1. antiperovskite Cr3GaN [Pm-3m, cubic]: DFT (PBE) lowest zone-centre optic mode frequency (negative when imaginary) 95.73 1/cm
2. A15 vanadium-gallium: DFT (PBEsol) density of states within about 0.2 eV of the Fermi energy 1.855 states/eV per atom, spin polarisation in the vicinity of the Fermi level -3.26 %, maximum site-projected spin moment 0.155 μB
3. tetragonal scandium aluminate [I4/mcm, tetragonal], at 4 GPa: MS2 calculated E_g^dir 3.118 eV
4. β-manganese pyrovanadate [C2/m, monoclinic], +3% biaxial strain in the (100) plane, other dimensions held: PBE+U calculated energy gap 1.69 eV; vs experiment: unstrained Mn2V2O7 (beta, monoclinic thortveitite-like, C2/m): band gap 1.75 eV (powder, UV-vis diffuse reflectance)